First-principles data

At the r2SCAN+rVV10 level, ordered FeSe1.5S0.5 (Pc) shows a bulk modulus B_0 of 136 GPa.
According to r2SCAN, Cs2SrSnO3 (P21/m) has an electronic dielectric permittivity ε_el (r2SCAN meta-GGA) of 3.62.
At the r2SCAN level, the (111) surface of TiNiPt2 (P4/mmm) (no spin) shows a surface energy of 2.0 J/m².
According to HSE06, Zn6Pd3O6(BO3)2 (Cmmm) has a heat of formation of -1.4 eV per atom.
According to r2SCAN, ferroelectric perovskite TiCdO3 (Pna2_1) has a heat of formation of -2.5 eV per atom. In the lab, TiCdO3 (R-3) shows a formation enthalpy of -1231 kJ/mol, or -2.551 eV/atom (298 K, Barin's thermochemical tables).
At the PBEsol level, W2VTa2C2 (I4/mmm) shows a bulk modulus B_0 of 299 GPa.
At the HSE06 level, InNaTe2 (I4/mcm) shows a theoretical minimum direct energy gap of 1.53 eV.
At the r2SCAN+rVV10 level, In4S5 (C2/m) shows a smallest eigenvalue of the plasma frequency tensor of 2.63 eV, a principal plasma energy ratio ħω_p,mid/ħω_p,max of 0.71, a solar absorption efficiency of a flat surface of 58 %, a T_vis (daylight, 10 nm thick film) of 84 %, a quasi-static Q_LSPR (−ε_1/ε_2) at 633 nm of 0.00 and a R at 633 nm of 11 %.